DFT results

AgGaSbCl [R3m] | SevenNet-0 (machine-learned potential) | cell volume per atom 29 A^3/atom
MnZn4Se5 [R3m, rhombohedral], (11-20)-oriented surface, film 4.1 angstroms in thickness | DFT-PBE | electron affinity (EA) 4.1 eV
BiSbTe3 [R3m], sheet, 2 layers | PBE+D3 (remark: doubtful) | VBM depth below vacuum 4.9 eV
soda niter (NaNO3), Ge-for-N substitution, dopant: Ge, 25% | PBE+D3(BJ) | net spin magnetic moment per cell 1 Bohr magnetons | max. atomic spin moment m_s 0.368 Bohr magnetons
ZrNiGe2 [Pmn21], (100) surface, 5.9 Å film | DFT-PBE | electronic DOS in a window of about ±0.2 eV centered on the Fermi energy 0.586 states/eV per atom
HfSn2Te3S2Se, sheet | DFT-PBE (remark: doubtful) | workfunction 5.4 eV
HfTiN [Cmmm, orthorhombic], (100)-oriented surface, film 13.9 angstroms in thickness | DFT-PBE | calculated band-gap energy 0.0 eV
BaCuB2O5 [C2, monoclinic], neutral vacant O site (site 1 of 3), cell size N_atoms = 27 | DFT-PBE | mean outward NN displacement Δr around the defect -0.290 Å | max. displacement of host atoms 0.671 Å
WS2 [P63/mmc], neutral S vacancy, 24-atom cell | PBE+D3(BJ) | calculated maximum gap around the Fermi energy 0.387 eV | calculated gap between the highest occupied and lowest unoccupied levels 0.387 eV; vs observed: undoped WS2 (P63/mmc): band gap 1.49 eV (scanning tunnelling spectroscopy)
ordered WSe0.25Te1.75 [Pm, monoclinic], isolated sheet, number of layers: 2 | PBE+D3(BJ) | average nearest-neighbour interatomic distance 2.716 Å | thickness between the outermost atoms 24.37 Å | mean layer spacing 13.57 Å
ordered In0.25Ga0.75N [P3m1, trigonal], neutral vacant In site, cell size N_atoms = 32 | DFT-r2SCAN (remark: doubtful) | net spin magnetic moment per cell 2.999 Bohr magnetons
Al6As2PSb3 [P31m], neutral P-on-Al antisite (next to 1 As and 3 Sb), 36-atom cell | DFT-PBEsol | mean outward NN displacement Δr around the defect 0.030 Å | max. displacement of host atoms 0.090 Å
InGaNAs [P3m1, trigonal], (11-20)-oriented surface, film 5.6 angstroms in thickness | DFT-PBE | calculated band-gap energy 0.2 eV
InGaAlAsSb2 [Cm, monoclinic] | DFT-PBE | cell volume per atom 30 A^3/atom
rutile WO2 [P4_2/mnm, tetragonal], (001)-oriented surface, film 4.0 angstroms in thickness | DFT-PBEsol | workfunction 3.2 eV; vs observed: WO2 (P21/c): work function 4.95 eV
NiAgIn4 [I422, tetragonal], (100)-oriented surface, film 6.8 angstroms in thickness | SevenNet-0 (machine-learned potential) | γ_surf 0.4 J m-2
Ta3CN2 [Amm2] | PET-MAD-S 1.6 (machine-learned potential) | cell volume per atom 12 A^3/atom
zinc-blende Si0.5Ge0.5 | DFT-PBE (remark: doubtful: it includes the strain energy of another functional's geometry) | mixing energy relative to Si and Ge in the Fd-3m structure 23.97 meV/atom
NiTiCl6 [R3] | rev-vdW-DF2 | cell volume per atom 22 A^3/atom
ordered Sc0.75In0.25N [R-3m, rhombohedral], neutral vacant In site, cell size N_atoms = 32 | DFT-PBEsol (remark: doubtful) | net spin magnetic moment per cell 0.272 Bohr magnetons | max. atomic spin moment m_s 0.022 Bohr magnetons
V3S4 [P6_3/m, hexagonal] | rev-vdW-DF2 | electronic DOS in a window of about ±0.4 eV centered on the Fermi energy 0.582 states/eV per atom
Cr, (001) thin film, approximately 10 Å thick, with Fe on the outermost Cr sites | DFT-r2SCAN (remark: doubtful) | calculated band-gap energy 0.0 eV
PdSe [P63/mmc], (11-20) surface, 5.7 Å film | DFT-PBE | electronic DOS in a window of about ±0.2 eV centered on the Fermi energy 0.523 states/eV per atom
CsPbBr3 [I4/mcm, tetragonal], neutral vacant Br site (6-fold site), 30-atom cell, chemical potentials of the pure elements | DFT (LDA) | ΔE_f 3.4 eV